r2SCAN run on ZrIr2Au (P4/mmm), -1% uniaxial strain along [001] finished: atomic volume = 16 Å³ per atom
PET-MAD-S 1.6 (machine-learned potential) run on Mg5BeNiS8 (Immm) finished: bulk modulus = 70 GPa
PBEsol run on LaYFe2CGe2 (Cm), +1% uniaxial strain along [100] finished: atomic volume = 17 Å³ per atom
OFR2 run on HfNbInC (P-3m1) finished: formation energy from the elements = -0.7 eV per atom
ωB97X run on Au3TeSe3Br (R3m) finished: theoretical band-gap energy = 5.5 eV
vdW-DF2 run on Hf2InC MAX phase, ε = -3% along [1-100], all other strain components zero finished: near-Fermi-level density of states (DOS, window half-width ≈ 0.2 eV) = 0.256 states/eV per atom
vdW-DF3-opt2 run on NbW (P4/mmm) finished: atomic volume = 17 Å³ per atom
r2SCAN run on Ba6CdBiSb (P-6) finished: density = 5.237 g/cm³, average nearest-neighbor distance = 3.623 angstrom, lattice parameter a = 9.276 angstrom, lattice constant c = 5.392 angstrom, average distance from the Cd site to its 9 nearest neighbors = 3.704 angstrom
HSE06 run on beta-Y2NCl3 finished: theoretical band-gap energy = 3.1 eV
HSE06 run on Zn2Hg2STe3 (P3m1) finished: formation energy from the elements = -0.4 eV per atom
PBEsol+D3(BJ) run on cubic Na3SbSe4 (I-43m) finished: atomic volume = 23 Å³ per atom [experiment: volume = 26.38 Å³/atom (diffraction)]
r2SCAN-L run on Ta3Sn (Pm-3n) finished: near-Fermi-level density of states (DOS, window half-width ≈ 0.2 eV) = 1.153 states/eV per atom
PBEsol run on TaPd9Ga2 (I4/mmm), I4/mmm-type order, 67% pairs of dissimilar atoms finished: bulk modulus = 202 GPa
SevenNet-l3i5 (machine-learned potential) run on Sr2AgAuO4 (C2/m) finished: atomic volume = 16 Å³ per atom
PBEsol run on BaAuZn2Ga (I4mm) finished: near-Fermi-level density of states (DOS, window half-width ≈ 0.2 eV) = 0.549 states/eV per atom, Hill-averaged shear modulus GH = 14.38 GPa, E_VRH = 40.10 GPa, elastic modulus C11 = 108.8 GPa, elastic modulus C12 = 22.67 GPa, elastic modulus C13 = 55.08 GPa
HSE06 run on AuAg2Se2 (C2/m) (remark: doubtful: it includes the strain energy of another functional's geometry) finished: formation energy from the elements = 0.0 eV per atom
PBEsol run on Heusler TiCo2Al (Fm-3m), +2% uniaxial strain along [001] finished: magnetic moment per atom = 0.2 μB/atom [experiment: unstrained TiCo2Al (Fm-3m): saturation moment per atom = 0.185 μB]
HSE06 run on HgZn5S5Se (P3m1), -2.4% uniaxial strain along [0001] finished: atomic volume = 21 Å³ per atom
SevenNet-l3i5 (machine-learned potential) run on Al4MnPd5 (P4/mmm) (remark: not the ground state; doubtful: it relaxed to a cell whose proportions differ from the given one's by over 8%; without LO-TO splitting) finished: highest Γ-point phonon frequency = 309 cm-1
PET-MAD-S 1.6 (machine-learned potential) run on LaB4C4 (P-6m2), +1.2% biaxial strain in the (0001) plane finished: atomic volume = 13 Å³ per atom
PET-OMAD-S (machine-learned potential) run on La3In4Ge2 (C2/m), biaxial ε∥ = +1.5%, (001) plane finished: strain energy Es = 4.828 meV per atom, average in-plane stress (tensile positive) = 1.801 GPa
PBEsol run on Ag2HgSnSSe3 (Cm) finished: lattice parameter a = 8.341 angstrom, lattice constant b = 8.456 angstrom, lattice constant c = 7.293 angstrom, density = 6.307 g/cm³, average nearest-neighbor distance = 2.518 angstrom, cell angle beta (conventional cell) = 124.6 deg
r2SCAN run on Ta2NbMo3 (I4/mmm), I4/mmm-type order, 56% pairs of dissimilar atoms finished: density = 12.32 g/cm³, average nearest-neighbor distance = 2.784 angstrom, lattice parameter a = 4.549 angstrom, lattice constant c = 19.35 angstrom
PET-OMat-S (machine-learned potential) run on Ga7P4Sb3 (R3m), +1.5% biaxial strain in the (11-20) plane, other dimensions held finished: strain energy Es = 4.626 meV per atom, average in-plane stress (tensile positive) = 1.963 GPa